DFT results

At the DFT (r2SCAN) level, an ultrathin sheet of VS$_2$ in P$\bar{3}$m1, trigonal (thickness 1 layer) shows a D(E) averaged from about 0.2 eV below to about 0.2 eV above E$_F$ of 0.745 states/eV per atom. At the PBE+D2 level, a sheet of GeSb2Se2Te2 in R3m (1 layer) (remark: doubtful) shows an ionisation energy of 5.69 eV. According to DFT (r2SCAN), a neutral S-on-Sb antisite defect in Tl$_3$SbS$_3$ in R3m, rhombohedral (28-atom cell, chemical potentials of the pure elements) (remark: doubtful: it includes the strain energy of another functional's geometry) has a formation enthalpy of 2.14 eV. Experiment gives undoped AlCuSe2 (I-42d) a band gap of 2.65 eV. According to WC, a neutral Cu-on-Al antisite defect in chalcopyrite AlCuSe$_2$ (32-atom host supercell) has a calculated largest eigenvalue gap in the neighborhood of the Fermi level of 1.168 eV and a calculated highest occupied to lowest unoccupied eigenvalue gap of 0.000 eV. At the BLYP level, Al$_2$TaSc(100) surface in Pmn2$_1$, orthorhombic (7.6 Å slab) (remark: doubtful: it includes the strain energy of another functional's geometry) shows a surface energy σ of 1.04 J/m2. According to DFT-PBEsol, the (11-20) surface of Hg2STe in R3m (4.4 Å film) has a surface energy σ of 0.12 J/m2. According to PET-OMat-S (machine-learned potential), a neutral Co vacancy in B20 CoSi in P213 (32-atom cell, Co-rich) has a formation enthalpy of 1.51 eV. At the PET-OMAD-S+D3(BJ) (machine-learned potential) level, an ultrathin sheet of ordered Cd$_{0.5}$Zn$_{0.5}$Cl$_2$ in C2/m, monoclinic (thickness 1 layer) shows a ΔH$_f$ of -1.10 eV/atom. At the DFT-PBEsol level, NbCo2Al in P4/mmm (remark: doubtful: it includes the strain energy of another functional's geometry) shows a ΔH$_f$ of -0.34 eV/atom. According to DFT-PBEsol, the (11-20) surface of Ga3PAsSb in P3m1 (4.1 Å film) has a calculated min. direct gap of 1.727 eV. In the lab, Se (P3121) shows a mean surface energy of 0.291 J/m² (sessile drop). According to SevenNet-l3i5 (machine-learned potential), the (110) surface of Se in Pbam (14.5 Å film) has a surface energy σ of 0.03 J/m2. At the DFT (r2SCAN) level, ordered ScTa$_{0.5}$Nb$_{0.5}$O$_4$ in Immm, orthorhombic shows a volume per atom of 11.9 Å³ per atom.